4H-SZn (P6₃mc) | PET-OMAD-S (machine-learned potential) | elastic constant C44 29.60 GPa | Poisson's ratio (Hill average) 0.304 | longitudinal speed of sound in a polycrystal 5.377 km/s | transverse speed of sound in a polycrystal 2.854 km/s | elastic Debye temperature 354.4 K; vs measured: SZn (phase not stated): Poisson's ratio = 0.29 (CVD), longitudinal speed of sound = 5.51 km/s; SZn (sphalerite, F-43m): transverse speed of sound = 2.56 km/s (mean value for mineral); SZn (zinc blende, F-43m): Debye temperature = 329 K (from elastic constants)
ClO₃Rb (R3m) | MACE-MPA-0 (machine-learned potential) (remark: doubtful: it relaxed to a cell whose proportions differ from the given one's by over 8%) | elastic constant C44 11.31 GPa | Poisson's ratio (Hill average) 0.272 | longitudinal speed of sound in a polycrystal 3.454 km/s | transverse speed of sound in a polycrystal 1.933 km/s | elastic Debye temperature 236.3 K
B2 AlRu (Pm3̄m) | PBEsol | elastic constant C44 137.1 GPa | Poisson's ratio (Hill average) 0.278 | longitudinal speed of sound in a polycrystal 6.822 km/s | transverse speed of sound in a polycrystal 3.786 km/s | elastic Debye temperature 531.5 K; vs measured: Poisson's ratio = 0.28 (polycrystal, experimental column of Table 8)
HgSeTeZn (R3m) | PET-OMAD-S (machine-learned potential) | elastic constant C44 15.33 GPa | Poisson's ratio (Hill average) 0.348 | longitudinal speed of sound in a polycrystal 3.146 km/s | transverse speed of sound in a polycrystal 1.519 km/s | elastic Debye temperature 166.8 K
BInN₂ (P4̄m2) | PET-OMAD-S (machine-learned potential) | elastic constant C44 129.8 GPa | Poisson's ratio (Hill average) 0.266 | longitudinal speed of sound in a polycrystal 7.604 km/s | transverse speed of sound in a polycrystal 4.297 km/s | elastic Debye temperature 662.0 K
fluorite-type AuIn₂ | PBEsol | elastic constant C44 24.30 GPa | Poisson's ratio (Hill average) 0.359 | longitudinal speed of sound in a polycrystal 3.116 km/s | transverse speed of sound in a polycrystal 1.461 km/s | elastic Debye temperature 171.6 K; vs measured: Debye temperature = 187 K (CaF2 type, calorimetric, from 1.4-4.2 K heat capacity, low-temperature calorimetry)
GaB2As2Sb (I-4m2) | PET-OMat-S (machine-learned potential) | elastic constant C44 74.23 GPa | Poisson's ratio (Hill average) 0.216 | Vickers hardness (empirical estimate) 9.329 GPa | longitudinal speed of sound in a polycrystal 5.612 km/s | transverse speed of sound in a polycrystal 3.378 km/s | elastic Debye temperature 420.1 K
Al₂C₂Ti₃W (P3m1) | PET-MAD-S 1.6 (machine-learned potential) | elastic constant C44 130.6 GPa | Poisson's ratio (Hill average) 0.187 | longitudinal speed of sound in a polycrystal 7.003 km/s | transverse speed of sound in a polycrystal 4.344 km/s | elastic Debye temperature 597.1 K